DFT results

Al5C3N [P63mc] was studied in HSE06 hybrid DFT, where its volume equals 11.2 Å³ per atom. In the lab, it shows a volume of 11.22 Å³/atom (diffraction).

FePd2Cu [P4/mmm] was studied in r2SCAN meta-GGA, where its magnetic moment equals 0.94 μB per atom.

Within r2SCAN+rVV10, a (001)-oriented surface of Ta5Te2 [I4/mmm] is found to have a surface energy of 0.26 J/m².

Pd2Au5Zn [Pbam] was studied in r2SCAN meta-GGA, where its shear modulus equals 34 GPa and its Young's modulus equals 94 GPa.

Within r2SCAN meta-GGA, ZrVP [Pnma] is found to have a bulk modulus of 185 GPa.

Rb2SiS3 [C2/m] was studied in HSE06 hybrid DFT, where its calculated least direct gap equals 3.99 eV.

The (221) surface of Cs4Au [Cmmm] was studied in r2SCAN+rVV10, where its surface energy equals 0.14 J/m².

Within r2SCAN meta-GGA, Zr4Ga3C6 [P63/mmc] is found to have a magnetic moment of 0.00 μB per atom.